Task: estimate the rev-vdW-DF2 result for W3TaS5Se3 [P3m1].
Answer: density of states within about 0.4 eV of the Fermi level 0.224 states/eV per atom

Task: estimate the r2SCAN+rVV10 result for InAlP2 [P-4m2] (uniaxial strain ∥ [001]: +0.5%).
Answer: volume 23 Å³ per atom

Task: estimate the r2SCAN+SOC result for MgZnNI [R3m] (pressurized to 8 GPa).
Answer: volume 16 Å³ per atom

Task: estimate the r2SCAN meta-GGA result for SnSb2Se2Te2 [R-3m] ((0001)-plane biaxial strain: +1.6%).
Answer: density of states within about 0.2 eV of the Fermi level 0.360 states/eV per atom and mean in-plane stress, positive in tension 1.062 GPa

Q: What does RPBE give for Li6NbAsO8 [P2] (+3% [010] uniaxial strain, lateral dimensions fixed)?
A: The mean electron effective mass is 1.52 electron masses.

Task: estimate the DFT (PBEsol) result for CaMn2Sb2 [P-3m1] ((0001)-plane biaxial strain: -0.8%).
Answer: strain normal to the (0001) plane 0.716 %

Task: estimate the PET-OMAD-S (machine-learned potential) result for Sc3AlN4 [Cmmm] ((001)-plane biaxial strain: -1.6%).
Answer: energy relative to the unstrained cell 8.121 meV/atom and mean in-plane stress, positive in tension -7.996 GPa

Task: estimate the MS2 result for titanium orthosilicate [P6_3mc] (remark: doubtful).
Answer: hole mass (harmonic mean over directions) 1.800 m_e

Task: estimate the DFT (PBE) result for Pt4Bi7Sb [R3].
Answer: volume 26 Å³ per atom

Task: estimate the DFT-LDA result for AlH3 [R-3c] (-1.6% biaxial strain in the (0001) plane).
Answer: volume 8 Å³ per atom
When unstrained AlH3 (Pnnm) is measured, the volume is 9.52 Å³/atom (293 K, diffraction).

Task: estimate the PW91 result for MoSeTe [P-6m2] (remark: doubtful).
Answer: hole mass (harmonic mean over directions) 0.966 m_e

Q: What does DFT (PBE) give for a nanosheet of Mo2SeS3 (both in-plane lattice constants changed by +0.8%)?
A: The electron affinity is 4.2 eV.

Q: What does PET-OMat-S (machine-learned potential) give for cubic lithium iodide (pressurized to 4 GPa) (remark: without LO-TO splitting)?
A: The highest zone-center phonon frequency is 205 cm⁻¹.
When LiI (Fm-3m) is measured, the highest zone-centre phonon is 144 cm⁻¹ (film, far-infrared transmission).

Q: What does DFT-LDA give for Pt3Se4Te2 [P3m1]?
A: The density of states within about 0.2 eV of the Fermi level is 0.334 states/eV per atom.

Q: What does PW91 give for B2 ScAl [Pm-3m]?
A: The density of states within about 0.2 eV of the Fermi level is 0.405 states/eV per atom and the mean Fermi velocity is 4.463 10⁵ m/s.

Task: estimate the PET-OMAD-S (machine-learned potential) result for RuCuAl4 [P4/mmm] (remark: without LO-TO splitting).
Answer: highest zone-center phonon frequency 392 cm⁻¹

Task: estimate the PET-OMat-S (machine-learned potential) result for Ba2FeSnO6 [Cmmm] (remark: doubtful).
Answer: shear modulus (Hill average) 79.24 GPa, Young's modulus (Hill average) 195.1 GPa, energy relative to the P4/mmm structure 0.17 meV/atom, Poisson's ratio (Hill average) 0.231, longitudinal speed of sound in a polycrystal 5.911 km/s and transverse speed of sound in a polycrystal 3.497 km/s

Task: estimate the DFT (PBE) result for TiVO4 [Pc] (+0.5% uniaxial strain along [001]).
Answer: volume 10 Å³ per atom

Task: estimate the HSE06 hybrid DFT result for a nanosheet of MnBi2Se4.
Answer: ionization potential 5.9 eV

Task: estimate the PBE+D3(BJ) result for tungsten(IV) sulfide [P6_3/mmc] (+1.5% [1-100] uniaxial strain, lateral dimensions fixed).
Answer: mean distance to the nearest neighbour 2.409 Å, shortest distance from W to its first shell of neighbours 2.409 Å and longest distance from W to its first shell of neighbours 2.419 Å

Task: estimate the AM05 result for cubic perovskite lead(II) titanate.
Answer: calculated smallest direct gap 1.573 eV

Task: estimate the r2SCAN meta-GGA result for Zn2SSe [P3m1].
Answer: hole mass (harmonic mean over directions) 0.378 m_e

Task: estimate the DFT-LDA result for a nanosheet of Pb2SeS.
Answer: calculated band gap 1.2 eV

Task: estimate the DFT (PBE) result for a nanosheet of Ge2Sc2S5.
Answer: mean distance to the nearest neighbour 2.609 Å, height between the outermost atoms 12.18 Å, lattice constant a 3.788 Å and mean distance from the Sc site to its 6 nearest neighbours 2.632 Å